At the HSE06 level, the NbNiAs (001) surface [Pnma] (7.2 Å thick film) shows a theoretical energy gap of 0.00 eV. At the r2SCAN level, the CaO₂ (010) surface [Pna2₁] (3.6 Å thick film) shows a theoretical energy gap of 3.42 eV. At the PBEsol level, the CoPt₂Pd (112̄0) surface [R3̄m] (6.8 Å thick film) shows a theoretical energy gap of 0.00 eV. According to PBEsol, the ScPd₄Au₅ (001) surface [P1̄] (18.2 Å thick film) has a theoretical energy gap of 0.00 eV. According to GW (G₀W₀@r2SCAN), Cs₃SO₄F [P4̄3m] has a theoretical energy gap of 7.18 eV. At the r2SCAN level, the TiW₈ (110) surface [I4/mmm] (13.4 Å thick film) shows a theoretical energy gap of 0.00 eV. According to PBEsol+D3, Al₂PN [Cm] has a theoretical energy gap of 2.14 eV. Measurements on InGaS3 (P61) find a band gap of 2.73 eV (imaging spectroscopic ellipsometry). At the HLE17 level, InGaS₃ [Cmc2₁] shows a theoretical energy gap of 2.23 eV. According to HSE06, the (100) surface of Sc3Ir2Cu [Cmmm] (4.6 Å film) has a theoretical energy gap of 0.00 eV. At the r2SCAN+SOC level, W₂S₃Te [C2/m] shows a theoretical energy gap of 0.73 eV. At the mTASK level, the Mg₂Nb₂O₇ (110) surface [C2/m] (15.5 Å thick film) shows a theoretical energy gap of 4.34 eV. At the r2SCAN level, Li3Ca3Zn5Sn [Imm2] shows a theoretical energy gap of 0.00 eV. According to HISS, the Mg₆AuBi₂ (101̄0) surface [P6̄2m] (6.6 Å thick film) has a theoretical energy gap of 0.00 eV. At the HSE06 level, the HfTiMoCo (110) surface [F4̄3m] (8.8 Å thick film) shows a theoretical energy gap of 0.00 eV. At the HSE06 level, the Cd₂Hg₂ZnSe₅ (100) surface [I4̄m2] (4.2 Å thick film) shows a theoretical energy gap of 2.19 eV. At the HSEsol level, the LiRuO₃ (100) surface [Pnma] (10.3 Å thick film) shows a theoretical energy gap of 0.00 eV. At the RS-DDH level, Yb2H2BrCl [P4mm] (remark: 4f levels left out) shows a theoretical energy gap of 5.74 eV. At the r2SCAN level, the Ga₃BNAs₃ (010) surface [Cm] (7.3 Å thick film) shows a theoretical energy gap of 1.29 eV. Experiment gives BaMoO4 (scheelite, I41/a) an optical gap of 4.3 eV (powder, solid-state synthesis at 900 C, crystallite size 154 nm, UV-Vis absorption). At the HLE16 level, BaMoO₄ [P2₁/m] shows a theoretical energy gap of 4.11 eV. At the HSE12 level, the (110) surface of Mg4Ga2N [I41/amd] (4.5 Å film) shows a theoretical energy gap of 0.00 eV. At the HSE06 level, NdAuSb₂ [P4/nmm] shows a theoretical energy gap of 0.00 eV. According to HISS, the (10-11) surface of LaY4Al2 [R-3m] (13.5 Å film) has a theoretical energy gap of 0.00 eV. At the HISS level, the Co₈Ga (001) surface [I4/mmm] (5.2 Å thick film) shows a theoretical energy gap of 0.00 eV. According to HSE06, CsInBr₃ [P1̄] has a theoretical energy gap of 3.68 eV. At the MS0 level, TiRu3Al2 [P-3m1] shows a theoretical energy gap of 0.00 eV. At the HSE06 level, the BaVF₆ (112̄0) surface [R3̄m] (11.1 Å thick film) shows a theoretical energy gap of 2.82 eV. At the HSEsol level, YSc₂InC [P4/mmm] shows a theoretical energy gap of 0.00 eV. At the HSE06 level, the Mg₂Ni₃In (101̄0) surface [P6₃/mmc] (8.8 Å thick film) shows a theoretical energy gap of 0.00 eV. At the evGW0@r2SCAN level, InAl₄Sb₅ [Imm2] shows a theoretical energy gap of 1.48 eV. At the HSE12s level, the MgCd₄S₃Te₂ (100) surface [I4̄m2] (6.5 Å thick film) shows a theoretical energy gap of 2.04 eV. Experiment gives GeO2 (rutile, P42/mnm) a band gap of 4.6 eV (single crystal, spectroscopic ellipsometry). At the HSE06 level, α-PbO2-type GeO2 [Pbcn] shows a theoretical energy gap of 4.06 eV. At the HSE06 level, the (11-20) surface of In2PAs [P-6m2] (9.7 Å film) shows a theoretical energy gap of 0.00 eV.